First-principles data

| Compound | Space group | Theory | Remark | Result | measured |
|---|---|---|---|---|---|
| Al2Te3 | Cc | r²SCAN+rVV10 | - | band gap pressure coefficient -102 meV/GPa; calculated band gap volume deformation potential 3.08 eV; calculated aV (lowest direct gap) 2.53 eV; inverse volume compressibility 30.3 GPa | - |
| Cu2Nd2O5 | Pbam | DFT (r2SCAN) | 4f levels left out; 4f moments left out | band gap pressure coefficient -4.6 meV/GPa; calculated band gap volume deformation potential 0.65 eV; calculated aV (lowest direct gap) 0.75 eV; logarithmic volume derivative of the magnetic moment 0.38; inverse volume compressibility 142 GPa | - |
| ordered GeTe0.25Se0.75 | Pmn2_1 | r²SCAN+rVV10 | - | band gap pressure coefficient -90.5 meV/GPa; calculated band gap volume deformation potential 3.14 eV; calculated aV (lowest direct gap) 5.33 eV; inverse volume compressibility 34.7 GPa | GeTe0.25Se0.75 (alloy, P63mc): bulk modulus 20 GPa (synchrotron powder XRD in a diamond anvil cell) |
| ordered Mg0.5Zn0.5S | I-42d | DFT (r2SCAN) | - | band gap pressure coefficient 72.0 meV/GPa; calculated band gap volume deformation potential -4.92 eV; calculated aV (lowest direct gap) -4.92 eV; inverse volume compressibility 68.4 GPa | - |
| Gd3TaO7 | C2221 | DFT (r2SCAN) | - | band gap pressure coefficient -1.7 meV/GPa; calculated band gap volume deformation potential 0.23 eV; logarithmic volume derivative of the magnetic moment 0.03; inverse volume compressibility 137 GPa | - |
| LiCuO2 | C2/m | DFT (r2SCAN) | - | band gap pressure coefficient -3.0 meV/GPa; calculated band gap volume deformation potential 0.23 eV; calculated aV (lowest direct gap) -0.08 eV; inverse volume compressibility 76.1 GPa | - |
| cubic O3Y2 | Ia-3 | DFT (r2SCAN) | - | band gap pressure coefficient 27.0 meV/GPa; calculated band gap volume deformation potential -4.03 eV; calculated aV (lowest direct gap) -4.26 eV; inverse volume compressibility 149 GPa | bulk modulus 145 GPa |
| LiNbO3-type MnO3Ti | - | r²SCAN+U | - | band gap pressure coefficient -17.8 meV/GPa; calculated band gap volume deformation potential 3.00 eV; calculated aV (lowest direct gap) 2.90 eV; logarithmic volume derivative of the magnetic moment 0.07; inverse volume compressibility 169 GPa | bulk modulus 158 GPa (LiNbO3 structure (MnO3Ti II), isothermal) |